rhombohedral Al2Ga2BAs5 [R3m] by DFT-PBEsol → theoretical gap between filled and empty levels 0.135 eV
SrCO3 [P21/m], (010) surface, 10.1 Å film by DFT-PBEsol → ionization energy 6.10 eV
hexagonal GaZnTi [P-6m2], (11-20)-oriented surface, 4.2 Å thick film by HSEsol → theoretical band gap 0.00 eV
tetragonal La2Sb [P4/nmm], (101)-oriented surface, 8.2 Å thick film by HSE03 → theoretical band gap 0.00 eV; vs expt.: bulk La2Sb (I4/mmm): band gap = 0 eV (a metal, no gap)
orthorhombic CoSmGe [Pnma], (100)-oriented surface, 10.9 Å thick film by PBEsol+DMFT → largest lasting moment of a d shell in the paramagnet 0.200 μB, largest instantaneous moment of a d shell 1.454 μB, mass enhancement of the quasiparticles 1.246
TaNbMoAl9 [Cm], neutral Nb-on-Al antisite (next to 8 Al, 2 Mo and 2 Ta), 36-atom cell, from the pure elements by DFT-HSE06 (remark: doubtful: it includes the strain energy of another functional's geometry) → formation energy 0.91 eV
cubic GaNiPtRh [F-43m], (110)-oriented surface, 4.2 Å thick film by N12 → work function 4.66 eV
Ta2Nb2Cr6CoNi [P2/m] by DFT-r2SCAN (remark: doubtful: the cells may be in different spin or electronic states, so their differences needn't come from the stated change) → volume 13.4 Å³ per atom